HSEsol run on trigonal LuGaN2 (P3m1) finished: computed energy band gap = 2.9 eV
HSE06 run on rhombohedral NH4SiCl3 (R3c) finished: computed energy band gap = 4.3 eV
HSE06 run on monoclinic Rb3K2I5 (C2/m) finished: computed energy band gap = 4.6 eV
r2SCAN+rVV10 run on hexagonal La3SbSe2 (P63/mmc) finished: computed energy band gap = 0.0 eV
r2SCAN0 run on rock-salt LiBr (Fm-3m) finished: computed energy band gap = 7.5 eV; vs experiment: band gap 7.6 eV
r2SCAN run on LiYb2AlSn2 (P-6m2) finished: computed energy band gap = 0.0 eV
HSE06 run on trigonal Ga4Se3S (P3m1) finished: computed energy band gap = 2.1 eV
r2SCAN+U run on monoclinic Ca7Fe2O9 (Cm) finished: computed energy band gap = 2.4 eV
r2SCAN run on rhombohedral Li7W4N8 (R-3m) finished: computed energy band gap = 0.0 eV
HSE06 run on Na2Sr2(O2)3 (I213) finished: computed energy band gap = 5.1 eV
HSE06 run on B2 rubidium iodide finished: computed energy band gap = 4.4 eV; vs experiment: RbI (rocksalt, Fm-3m): band gap 6.1 eV
HSE06 run on tetragonal NiPd3S4 (P42/m) finished: computed energy band gap = 1.1 eV
HSE06 run on monoclinic Th2SeS3 (P21/m) finished: computed energy band gap = 1.3 eV
HSE06 run on B6S (R-3m) finished: computed energy band gap = 2.1 eV
HSE06 run on Y3O3ICl2 (C2/m) finished: computed energy band gap = 5.6 eV
r2SCAN+D4 run on monoclinic SbBO3 (Cc) finished: computed energy band gap = 4.1 eV
HSE06 run on α-silver antimony sulfide (C2/c) finished: computed energy band gap = 2.0 eV; vs experiment: band gap 1.7 eV (miargyrite)
r2SCAN+U run on monoclinic K2Co5O9 (C2/m) finished: computed energy band gap = 1.1 eV
r2SCANh run on Pb2ZnTeO6 (R-3) finished: computed energy band gap = 2.9 eV
r2SCAN+rVV10 run on orthorhombic gallium oxychloride (Pmmn) finished: computed energy band gap = 4.5 eV
HSE06 run on cubic Rb3YCl6 (Fm-3m) finished: computed energy band gap = 6.0 eV
r2SCAN+rVV10 run on tetragonal HgCdTe2 (P-4m2) finished: computed energy band gap = 0.3 eV
rev-vdW-DF2 run on hexagonal ThOCl2 (P63/mmc) finished: computed energy band gap = 3.7 eV
HSE06 run on monoclinic diboron tetrafluoride (P21/c) finished: computed energy band gap = 6.8 eV
r2SCAN run on orthorhombic RbBaSi4 (C2221) finished: computed energy band gap = 0.0 eV
r2SCANh run on LiBeB3N4 (Cm) finished: computed energy band gap = 4.8 eV
r2SCAN+U+rVV10 run on monoclinic lithium manganese(III) oxide (P21/c) finished: computed energy band gap = 1.6 eV
r2SCAN run on rhombohedral K4CrSe2Cl3 (R-3m) finished: computed energy band gap = 1.3 eV
HSE06 run on tetragonal BaSr2BN3 (P4mm) finished: computed energy band gap = 1.8 eV
HSE06 run on Li2CaHfF8 (I-4) finished: computed energy band gap = 9.5 eV
PBE run on orthorhombic PrCr2B6 (Immm) (remark: 4f levels left out) finished: computed energy band gap = 0.0 eV
HSE06 run on MoS2 (R-3m) finished: computed energy band gap = 1.6 eV